First-principles data

U$_{2}$BiN$_{2}$ (I4/mmm, no. 139)
functional: r2SCAN
average volume per atom: 19.4 Å3/atom
expt.: volume 19.37 Å³/atom (diffraction)

MnTe$_{2}$ (P$\bar{3}$m1, no. 164)
functional: LDA
net magnetic moment μ: 0.75 μB/atom